NiAuCo3In (P-6m2) | PBEsol | formation energy from the elements 0.3 eV atom⁻¹
CdGeIn2O5 (P3m1, no. 156) | r2SCAN+rVV10 | volumetric mass density 6.900 g/cm^3 | ⟨dNN⟩ 2.232 angstrom | a 3.336 angstrom | mean In-site bond distance (CN = 3) 2.073 angstrom
C6H2F4O2 (P21/c, no. 14), under 3 GPa pressure | HSE06+D3 | cell volume per atom 9 Å^3/atom
Ba3V2O7 (I4/mmm, no. 139), collinear AFM, moments changing sign from one (100) plane to the next | PBEsol (remark: doubtful: the differences between the cells may be largely numerical noise or rounding) | energy relative to the ferromagnetically initialized configuration 0.12 meV per V atom
Ta5Al (C2/m, no. 12), under 6 GPa pressure | HISS | calculated band gap 0.0 eV
ZrTiNi2Si2 (R3m) | HSE06 | calculated band gap 1.0 eV
Sc2SSe2 (Immm) | SCAN | electron band mass 0.46 m₀
Ag7Al (Fm-3m, no. 225) | r2SCAN | cell volume per atom 17 Å^3/atom
barium tin oxide (R-3, no. 148), under 10 GPa pressure | SCAN0 | calculated band gap 5.8 eV; vs lab value: BaSnO3 (phase not stated): band gap 2.99 eV (single crystal, 297 K, indirect, undoped, extrapolated absorption edge, optical absorption)
Mg3Hg3Se5Te (P3m1, no. 156) | r2SCAN (remark: without LO-TO splitting) | top zone-centre optical mode 299 cm^-1
Ag2AuIn4 (C2/m, no. 12), lattice parameters set to Pd2AuIn4 values | r2SCAN | calculated band gap 0.0 eV
TiSSe (I212121, no. 24), +1% [010] uniaxial strain | GFN1-xTB (tight binding) (remark: doubtful: it relaxed to a cell whose proportions differ from the given one's by over 8%) | cell volume per atom 23 Å^3/atom
CaMnO2 (P4/mmm) | PBEsol (remark: not the ground state) | cell volume per atom 12 Å^3/atom
Rh4NiAl5 (P4/mmm) | PET-OMat-S (machine-learned potential) | softest optical mode frequency at q = 0 (negative if unstable) 76.94 cm^-1
SrGaB2O6 (R-3, no. 148) | PBEsol | electronic DOS in a window of about ±0.2 eV centered on the Fermi energy 0.701 states/eV per atom
YSeH (P-6m2, no. 187) | r2SCAN | cell volume per atom 17 Å^3/atom
KTlZn2As2 (P-3m1, no. 164), lattice parameters set to KTlZn2P2 values | r2SCAN-L | orientationally averaged effective hole mass (harmonic average) 0.168 m₀
SrGaSiH (P3m1), -1.2% biaxial strain in the (10-10) plane | rev-vdW-DF2 | electron band mass 0.28 m₀
GeAsSe (Pnna, no. 52), biaxial ε∥ = +2.25%, (001) plane | rev-vdW-DF2 | cell volume per atom 26 Å^3/atom; vs lab value: unstrained GeAsSe (Pnna): volume 24.94 Å³/atom (diffraction)
TiNb3Co8Al4 (Pm-3m, no. 221) | MACE-MPA-0 (machine-learned potential) | formation energy from the elements -0.5 eV atom⁻¹
Fe4Ni2ZnGa (P-4m2, no. 115) | r2SCAN (remark: doubtful: it includes the strain energy of another functional's geometry) | formation energy from the elements -0.1 eV atom⁻¹
Y4Co3Pt (P4/mmm) | MACE-MPA-0 (machine-learned potential) | softest optical mode frequency at q = 0 (negative if unstable) 79.76 cm^-1
ordered MgP0.5As1.5 (Cmc21, no. 36) | GAM | formation energy from the elements 0.1 eV atom⁻¹
inverse perovskite Sr3SnO | r2SCAN | incompressibility 49 GPa
alpha-TeVO4 (P21/c, no. 14), biaxial ε∥ = +1%, (100) plane | HSEsol | maximum site-projected spin moment 1.028 μB
ordered MgS0.5Se0.5 (C2/c, no. 15) | PET-MAD-S 1.6 (machine-learned potential) | energy relative to the Pmmn ordering 0.306 meV atom⁻¹
MnPd3Ag4 (Immm) | r2SCAN | electronic DOS in a window of about ±0.2 eV centered on the Fermi energy 0.294 states/eV per atom | spin polarization around the Fermi energy -12.98 % | maximum site-projected spin moment 4.247 μB
C4H6N2O4 (P-1, no. 2) | HSE06+D3(BJ) (remark: doubtful: the k-points may have missed a band edge, or a crossing of bands) | calculated band gap 4.7 eV
VSn3Se8 (P-3m1, no. 164) | v2-sregTM | magnetic moment per atom 0.1 Bohr magnetons per atom
ZrMn3Pd12 (P4/mmm, no. 123) | r2SCAN | volumetric mass density 10.46 g/cm^3 | ⟨dNN⟩ 2.763 angstrom | a 3.940 angstrom | c lattice constant 15.68 angstrom | mean Zr-site bond distance (CN = 12) 2.804 angstrom
BaGe7P12 (R-3) | PBEsol | calculated band gap 1.0 eV; vs lab value: band gap 1.6 eV (powder, diffuse reflectance)
Sr2Pd2Ag (C2/c, no. 15) | PBEsol | a 9.998 angstrom | b-axis length 5.771 angstrom | c lattice constant 8.426 angstrom | volumetric mass density 6.999 g/cm^3 | ⟨dNN⟩ 2.864 angstrom | β (conventional cell) 104.5 degrees